First-principles data

- Co3CuAl2 [P4mm, #99]: BEEF-vdW net magnetic moment μ 0.43 μB per atom
- ScGaAlN3 [I4mm], at 4 GPa: PBEsol calculated lowest direct band-gap energy E_dir 0.711 eV
- ordered In0.8Al0.2P0.8As0.2 [Imm2, #44]: r²SCAN+D3(BJ) hole eff. mass (directional harmonic avg.) 0.207 m0
- Ti2PtPdIn2 [P-6m2]: HSE06 bulk modulus B_0 148 GPa
- NiAg2In [I4/mmm, #139]: HISS volume per atom 16.5 Å3/atom
- Cd3Zn2S3Se2 [R3m]: PBEsol hole eff. mass (directional harmonic avg.) 0.250 m0
- Rb2AuI [P4/mmm, #123]: PET-OMat-S (machine-learned potential) volume per atom 41.5 Å3/atom
- ZnSc2ZrN4 [I-4, #82]: PBEsol stiffness matrix element C13 129.6 GPa, stiffness matrix element C33 174.1 GPa, stiffness matrix element C44 66.13 GPa, Poisson's ratio (Voigt–Reuss–Hill average) 0.364, isotropic aggregate V_P 6.730 km/s, transverse acoustic velocity v_T in polycrystalline form 3.115 km/s
- ordered In2GeTe0.5S0.5 [I-4, #82]: MACE-MPA-0 (machine-learned potential) transverse acoustic velocity v_T in polycrystalline form 1.697 km/s, Debye temperature from elastic constants 181.0 K
- MgCdZnO3 [P21/m]: PET-OMAD-S (machine-learned potential) bulk modulus B_0 157 GPa
- Mg2CdZnTe4 [P-4m2]: PET-OMAD-S (machine-learned potential) heat of formation -0.60 eV/atom
- theta-aluminum oxide [C2/m, #12], uniaxial strain ε = -1% along [010]: MS-B86bl volume per atom 9.5 Å3/atom [measured: unstrained Al2O3 (C2/m): volume = 9.37 Å³/atom (diffraction)]